Simulation summary

crystal  symmetry  case  functional  result  expt.
BeGeP2  I-42d  temperature: 300, grain: 20  Boltzmann equation in r2SCAN+rVV10  BTE-calculated mean phonon thermal conductivity κph at 300 K using the r²SCAN functional 66.94 W m-1 K-1; minimum over directions of the lattice thermal conductivity κl at 300 K from r2SCAN Boltzmann transport 65.87 W m-1 K-1; ratio of maximum to minimum directional lattice thermal conductivity at 300 K from the Boltzmann transport equation with the r2SCAN functional 1.05; mean relative spectral width of the phonon modes at 300 K from Boltzmann transport theory at the r²SCAN level 0.21 %; ratio of coherence conductivity κc to total lattice thermal conductivity κL at 300 K (BTE with the r2SCAN functional) 0.36 %; r²SCAN+rVV10 κl,avg at T = 300 K and grain size d = 20 nm 6.83 W m-1 K-1  -
MnIrSi3  Pbcn  temperature: 300  Boltzmann equation in r2SCAN  BTE-calculated mean phonon thermal conductivity κph at 300 K using the r²SCAN functional 4.32 W m-1 K-1; minimum over directions of the lattice thermal conductivity κl at 300 K from r2SCAN Boltzmann transport 3.74 W m-1 K-1; ratio of maximum to minimum directional lattice thermal conductivity at 300 K from the Boltzmann transport equation with the r2SCAN functional 1.45; mean relative spectral width of the phonon modes at 300 K from Boltzmann transport theory at the r²SCAN level 1.70 %; ratio of coherence conductivity κc to total lattice thermal conductivity κL at 300 K (BTE with the r2SCAN functional) 10.00 %  -
BaBi4Ti2Sn2O15  Cmc21  temperature: 300  Boltzmann equation in r2SCAN  BTE-calculated mean phonon thermal conductivity κph at 300 K using the r²SCAN functional 1.36 W m-1 K-1; mean fractional phonon linewidth ⟨Γ/ω⟩ at T = 300 K from r²SCAN 4.9 %; proportion of the phonon thermal conductivity due to interband tunnelling at 300 K in r2SCAN 48 %  -
IrGaSi  Aea2  temperature: 300  Boltzmann equation in r2SCAN  BTE-calculated mean phonon thermal conductivity κph at 300 K using the r²SCAN functional 7.91 W m-1 K-1; minimum over directions of the lattice thermal conductivity κl at 300 K from r2SCAN Boltzmann transport 7.76 W m-1 K-1; ratio of maximum to minimum directional lattice thermal conductivity at 300 K from the Boltzmann transport equation with the r2SCAN functional 1.03; mean relative spectral width of the phonon modes at 300 K from Boltzmann transport theory at the r²SCAN level 0.80 %; ratio of coherence conductivity κc to total lattice thermal conductivity κL at 300 K (BTE with the r2SCAN functional) 3.00 %  -
LaSbSiO6  P-6c2  temperature: 300  Boltzmann equation in r2SCAN  BTE-calculated mean phonon thermal conductivity κph at 300 K using the r²SCAN functional 12.61 W m-1 K-1; κ_lat along the lowest-conductivity axis (T = 300 K, r²SCAN) 12.2 W m-1 K-1; ratio of maximum to minimum directional lattice thermal conductivity at 300 K from the Boltzmann transport equation with the r2SCAN functional 1.05; mean relative spectral width of the phonon modes at 300 K from Boltzmann transport theory at the r²SCAN level 0.92 %; ratio of coherence conductivity κc to total lattice thermal conductivity κL at 300 K (BTE with the r2SCAN functional) 1.81 %  -
CsKGa2O4  Pbca  temperature: 300  Boltzmann equation in r2SCAN+rVV10  BTE-calculated mean phonon thermal conductivity κph at 300 K using the r²SCAN functional 1.15 W m-1 K-1; mean phonon Γ/ω (r2SCAN+vdW, 300 K) 5.6 %; wave-like tunneling fraction of the lattice thermal conductivity at 300 K from r2SCAN with van der Waals corrections 51 %  -
ZnSnTeO6  P42nm  temperature: 300  Boltzmann equation in r2SCAN  BTE-calculated mean phonon thermal conductivity κph at 300 K using the r²SCAN functional 14.28 W m-1 K-1; κ_lat along the lowest-conductivity axis (T = 300 K, r²SCAN) 14.1 W m-1 K-1; ratio of maximum to minimum directional lattice thermal conductivity at 300 K from the Boltzmann transport equation with the r2SCAN functional 1.04; mean relative spectral width of the phonon modes at 300 K from Boltzmann transport theory at the r²SCAN level 1.26 %; ratio of coherence conductivity κc to total lattice thermal conductivity κL at 300 K (BTE with the r2SCAN functional) 2.31 %  -
Be2GeO4  R-3  temperature: 300  Boltzmann equation in r2SCAN  BTE-calculated mean phonon thermal conductivity κph at 300 K using the r²SCAN functional 32.57 W m-1 K-1; minimum over directions of the lattice thermal conductivity κl at 300 K from r2SCAN Boltzmann transport 27.54 W m-1 K-1; ratio of maximum to minimum directional lattice thermal conductivity at 300 K from the Boltzmann transport equation with the r2SCAN functional 1.55; mean relative spectral width of the phonon modes at 300 K from Boltzmann transport theory at the r²SCAN level 0.41 %; ratio of coherence conductivity κc to total lattice thermal conductivity κL at 300 K (BTE with the r2SCAN functional) 1.60 %  -
cristobalite-type BPO4  I-4  temperature: 300  Boltzmann equation in r2SCAN  BTE-calculated mean phonon thermal conductivity κph at 300 K using the r²SCAN functional 54.66 W m-1 K-1; κ_lat along the lowest-conductivity axis (T = 300 K, r²SCAN) 49.1 W m-1 K-1; ratio of maximum to minimum directional lattice thermal conductivity at 300 K from the Boltzmann transport equation with the r2SCAN functional 1.17; mean relative spectral width of the phonon modes at 300 K from Boltzmann transport theory at the r²SCAN level 0.60 %; ratio of coherence conductivity κc to total lattice thermal conductivity κL at 300 K (BTE with the r2SCAN functional) 0.00 %  -
BiSiTe3  R-3  temperature: 300  Boltzmann equation in r2SCAN+rVV10  BTE-calculated mean phonon thermal conductivity κph at 300 K using the r²SCAN functional 2.09 W m-1 K-1; minimum over directions of the lattice thermal conductivity κl at 300 K from r2SCAN Boltzmann transport 0.76 W m-1 K-1; ratio of maximum to minimum directional lattice thermal conductivity at 300 K from the Boltzmann transport equation with the r2SCAN functional 3.63; mean relative spectral width of the phonon modes at 300 K from Boltzmann transport theory at the r²SCAN level 1.48 %; ratio of coherence conductivity κc to total lattice thermal conductivity κL at 300 K (BTE with the r2SCAN functional) 3.67 %  thermal conductivity = 0.84 W/(m K) (single crystal, 320 K, less the electrons' part)
Mg4ZnS5  R3m  temperature: 300, grain: 20  Boltzmann equation in r2SCAN  BTE-calculated mean phonon thermal conductivity κph at 300 K using the r²SCAN functional 16.30 W m-1 K-1; minimum over directions of the lattice thermal conductivity κl at 300 K from r2SCAN Boltzmann transport 9.87 W m-1 K-1; ratio of maximum to minimum directional lattice thermal conductivity at 300 K from the Boltzmann transport equation with the r2SCAN functional 1.98; mean relative spectral width of the phonon modes at 300 K from Boltzmann transport theory at the r²SCAN level 0.91 %; ratio of coherence conductivity κc to total lattice thermal conductivity κL at 300 K (BTE with the r2SCAN functional) 1.06 %; average lattice thermal conductivity at 300 K for a grain size of 20 nm (r2SCAN) 5 W m-1 K-1  -
wurtzite-derived MgGeN2  -  temperature: 300  Boltzmann equation in r2SCAN  BTE-calculated mean phonon thermal conductivity κph at 300 K using the r²SCAN functional 65.50 W m-1 K-1; minimum over directions of the lattice thermal conductivity κl at 300 K from r2SCAN Boltzmann transport 62.66 W m-1 K-1; ratio of maximum to minimum directional lattice thermal conductivity at 300 K from the Boltzmann transport equation with the r2SCAN functional 1.08; mean relative spectral width of the phonon modes at 300 K from Boltzmann transport theory at the r²SCAN level 0.41 %; ratio of coherence conductivity κc to total lattice thermal conductivity κL at 300 K (BTE with the r2SCAN functional) 0.40 %  -
LiScS2  P3m1  temperature: 300, grain: 20  Boltzmann equation in r2SCAN+rVV10  BTE-calculated mean phonon thermal conductivity κph at 300 K using the r²SCAN functional 12.56 W m-1 K-1; minimum over directions of the lattice thermal conductivity κl at 300 K from r2SCAN Boltzmann transport 6.43 W m-1 K-1; ratio of maximum to minimum directional lattice thermal conductivity at 300 K from the Boltzmann transport equation with the r2SCAN functional 2.43; mean relative spectral width of the phonon modes at 300 K from Boltzmann transport theory at the r²SCAN level 1.34 %; ratio of coherence conductivity κc to total lattice thermal conductivity κL at 300 K (BTE with the r2SCAN functional) 1.03 %; r²SCAN+rVV10 κl,avg at T = 300 K and grain size d = 20 nm 4.7 W m-1 K-1  -
BeAl2SiN4  I-42m  temperature: 300, grain: 20  Boltzmann equation in r2SCAN  BTE-calculated mean phonon thermal conductivity κph at 300 K using the r²SCAN functional 107.39 W m-1 K-1; minimum over directions of the lattice thermal conductivity κl at 300 K from r2SCAN Boltzmann transport 101.61 W m-1 K-1; ratio of maximum to minimum directional lattice thermal conductivity at 300 K from the Boltzmann transport equation with the r2SCAN functional 1.17; mean relative spectral width of the phonon modes at 300 K from Boltzmann transport theory at the r²SCAN level 0.20 %; ratio of coherence conductivity κc to total lattice thermal conductivity κL at 300 K (BTE with the r2SCAN functional) 0.00 %; average lattice thermal conductivity at 300 K for a grain size of 20 nm (r2SCAN) 20.2 W m-1 K-1  -
Pb2P2Se6  R-3  temperature: 300  Boltzmann equation in r2SCAN+rVV10  BTE-calculated mean phonon thermal conductivity κph at 300 K using the r²SCAN functional 0.76 W m-1 K-1; minimum over directions of the lattice thermal conductivity κl at 300 K from r2SCAN Boltzmann transport 0.45 W m-1 K-1; ratio of maximum to minimum directional lattice thermal conductivity at 300 K from the Boltzmann transport equation with the r2SCAN functional 1.99; mean relative spectral width of the phonon modes at 300 K from Boltzmann transport theory at the r²SCAN level 3.55 %; ratio of coherence conductivity κc to total lattice thermal conductivity κL at 300 K (BTE with the r2SCAN functional) 13.21 %  -
PrBiHf2O7  Cc  temperature: 300  Boltzmann equation in r2SCAN  BTE-calculated mean phonon thermal conductivity κph at 300 K using the r²SCAN functional 1.10 W m-1 K-1; mean fractional phonon linewidth ⟨Γ/ω⟩ at T = 300 K from r²SCAN 5.6 %; proportion of the phonon thermal conductivity due to interband tunnelling at 300 K in r2SCAN 58 %  -
VO(AsO4)  P4/n  temperature: 300  Boltzmann equation in r2SCAN+rVV10  BTE-calculated mean phonon thermal conductivity κph at 300 K using the r²SCAN functional 9.11 W m-1 K-1; vdW-corrected r2SCAN phonon thermal conductivity κph in the direction of poorest heat conduction at 300 K 4.16 W m-1 K-1; ratio of maximum to minimum directional lattice thermal conductivity at 300 K from the Boltzmann transport equation with the r2SCAN functional 2.78; mean phonon Γ/ω (r2SCAN+vdW, 300 K) 1.5 %; ratio of coherence conductivity κc to total lattice thermal conductivity κL at 300 K (BTE with the r2SCAN functional) 3.75 %  -
Ba3Lu2Mg2Zn3O11  F-43m  temperature: 300  Boltzmann equation in r2SCAN  BTE-calculated mean phonon thermal conductivity κph at 300 K using the r²SCAN functional 2.03 W m-1 K-1; minimum over directions of the lattice thermal conductivity κl at 300 K from r2SCAN Boltzmann transport 2.03 W m-1 K-1; ratio of maximum to minimum directional lattice thermal conductivity at 300 K from the Boltzmann transport equation with the r2SCAN functional 1.00; mean fractional phonon linewidth ⟨Γ/ω⟩ at T = 300 K from r²SCAN 3.4 %; ratio of coherence conductivity κc to total lattice thermal conductivity κL at 300 K (BTE with the r2SCAN functional) 23.95 %  -
NaBiTeSe  R3m  temperature: 300  Boltzmann equation in r2SCAN  BTE-calculated mean phonon thermal conductivity κph at 300 K using the r²SCAN functional 1.01 W m-1 K-1; minimum over directions of the lattice thermal conductivity κl at 300 K from r2SCAN Boltzmann transport 0.61 W m-1 K-1; ratio of maximum to minimum directional lattice thermal conductivity at 300 K from the Boltzmann transport equation with the r2SCAN functional 2.00; mean relative spectral width of the phonon modes at 300 K from Boltzmann transport theory at the r²SCAN level 7.10 %; ratio of coherence conductivity κc to total lattice thermal conductivity κL at 300 K (BTE with the r2SCAN functional) 18.54 %  -
Cs5GeBi2As  Pnma  temperature: 300  Boltzmann equation in r2SCAN  BTE-calculated mean phonon thermal conductivity κph at 300 K using the r²SCAN functional 0.24 W m-1 K-1; minimum over directions of the lattice thermal conductivity κl at 300 K from r2SCAN Boltzmann transport 0.20 W m-1 K-1; ratio of maximum to minimum directional lattice thermal conductivity at 300 K from the Boltzmann transport equation with the r2SCAN functional 1.53; mean fractional phonon linewidth ⟨Γ/ω⟩ at T = 300 K from r²SCAN 5.0 %; proportion of the phonon thermal conductivity due to interband tunnelling at 300 K in r2SCAN 42 %  -
MgSi2C2  R-3m  temperature: 300  Boltzmann equation in r2SCAN  BTE-calculated mean phonon thermal conductivity κph at 300 K using the r²SCAN functional 50.97 W m-1 K-1; κ_lat along the lowest-conductivity axis (T = 300 K, r²SCAN) 34.28 W m-1 K-1; ratio of the largest to the smallest principal lattice thermal conductivity at 300 K calculated with r2SCAN 1.7; mean fractional phonon linewidth ⟨Γ/ω⟩ at T = 300 K from r²SCAN 0.5 %; ratio of coherence conductivity κc to total lattice thermal conductivity κL at 300 K (BTE with the r2SCAN functional) 0.28 %  -
Cu2HgTiSe4  P-42m  temperature: 300  Boltzmann equation in r2SCAN  BTE-calculated mean phonon thermal conductivity κph at 300 K using the r²SCAN functional 1.54 W m-1 K-1; minimum over directions of the lattice thermal conductivity κl at 300 K from r2SCAN Boltzmann transport 1.30 W m-1 K-1; ratio of maximum to minimum directional lattice thermal conductivity at 300 K from the Boltzmann transport equation with the r2SCAN functional 1.27; mean relative spectral width of the phonon modes at 300 K from Boltzmann transport theory at the r²SCAN level 2.91 %; ratio of coherence conductivity κc to total lattice thermal conductivity κL at 300 K (BTE with the r2SCAN functional) 3.86 %  -
Cu3GaAl2O6  P-3m1  temperature: 300  Boltzmann equation in r2SCAN  BTE-calculated mean phonon thermal conductivity κph at 300 K using the r²SCAN functional 42.03 W m-1 K-1; κ_lat along the lowest-conductivity axis (T = 300 K, r²SCAN) 37.5 W m-1 K-1; ratio of maximum to minimum directional lattice thermal conductivity at 300 K from the Boltzmann transport equation with the r2SCAN functional 1.36; mean relative spectral width of the phonon modes at 300 K from Boltzmann transport theory at the r²SCAN level 1.38 %; ratio of coherence conductivity κc to total lattice thermal conductivity κL at 300 K (BTE with the r2SCAN functional) 0.99 %  -
ZnBeS2  P-4m2  temperature: 300, grain: 20  Boltzmann equation in r2SCAN  BTE-calculated mean phonon thermal conductivity κph at 300 K using the r²SCAN functional 22.25 W m-1 K-1; minimum over directions of the lattice thermal conductivity κl at 300 K from r2SCAN Boltzmann transport 16.55 W m-1 K-1; ratio of maximum to minimum directional lattice thermal conductivity at 300 K from the Boltzmann transport equation with the r2SCAN functional 1.52; mean relative spectral width of the phonon modes at 300 K from Boltzmann transport theory at the r²SCAN level 0.86 %; ratio of coherence conductivity κc to total lattice thermal conductivity κL at 300 K (BTE with the r2SCAN functional) 0.53 %; average lattice thermal conductivity at 300 K for a grain size of 20 nm (r2SCAN) 4.6 W m-1 K-1  -